TlGdSe$_2$ (space group No. 166), $\mathrm{Hg_{Tl}}$ center, 1/7 substitution | PBEsol+U | calculated widest gap near the Fermi level: 0.493 eV | calculated gap between filled and empty levels: 0.000 eV
potassium tritelluride (space group No. 62), $\mathrm{S_{Te}}$ center (6-fold site), 1/24 substitution | HSE12s | calculated widest gap near the Fermi level: 1.098 eV | calculated gap between filled and empty levels: 1.098 eV
MgSr$_2$TeO$_6$ (space group No. 12) | HSE06 | calculated widest gap near the Fermi level: 4.726 eV | calculated gap between filled and empty levels: 4.726 eV
chalcopyrite silver aluminum sulfide, $\mathrm{Sc_{Al}}$ center, 10% Sc substitution | PBEsol | calculated widest gap near the Fermi level: 1.889 eV | calculated gap between filled and empty levels: 1.889 eV [observed: undoped AgAlS2 (chalcopyrite, I-42d): band gap = 3.13 eV]
ScKO$_2$ (space group No. 194), $\mathrm{P_{O}}$ center, 1/16 substitution | PBEsol | calculated widest gap near the Fermi level: 1.902 eV | calculated gap between filled and empty levels: 0.000 eV
WSc$_6$O$_{12}$ (space group No. 148) | HSE06 | calculated widest gap near the Fermi level: 4.602 eV | calculated gap between filled and empty levels: 4.602 eV
stannite copper zinc germanium selenide (space group No. 121), $\mathrm{Co_{Cu}}$ center, 1/8 substitution | HSE06 (remark: doubtful: the moment doesn't fit the electron count, so bands are partly filled on this k-mesh) | calculated widest gap near the Fermi level: 0.695 eV | calculated gap between filled and empty levels: 0.000 eV | net spin moment of the cell: 2.75 μB | largest spin moment on one atom: 2.496 μB [observed: undoped Cu2ZnGeSe4 (tetragonal): band gap = 1.63 eV]
TlCoB2O6 (space group R-3) | HSE06 | calculated widest gap near the Fermi level: 3.757 eV | calculated gap between filled and empty levels: 3.757 eV
PbAg$_2$Br$_4$ (space group No. 12), $\mathrm{S_{Br}}$ center (2-fold site), 1/16 substitution | mBEEF | calculated widest gap near the Fermi level: 2.712 eV | calculated gap between filled and empty levels: 0.000 eV
C40 chromium disilicide, $\mathrm{W_{Cr}}$ center, 1/9 substitution | WC | calculated widest gap near the Fermi level: 0.272 eV | calculated gap between filled and empty levels: 0.272 eV [observed: undoped CrSi2 (C40 hexagonal, P6222): band gap = 0.35 eV (indirect)]
AlIn$_2$Sc$_4$N$_7$ (space group No. 12) | DSH | calculated widest gap near the Fermi level: 2.342 eV | calculated gap between filled and empty levels: 2.342 eV
β-mercury sulfide (space group No. 216), $\mathrm{Pb_{Hg}}$ center, 6.25% Pb substitution | HSE06 | calculated widest gap near the Fermi level: 0.794 eV | calculated gap between filled and empty levels: 0.794 eV [observed: HgS (F-43m): optical gap = 0.54 eV (film, absorption edge from transmission and reflection)]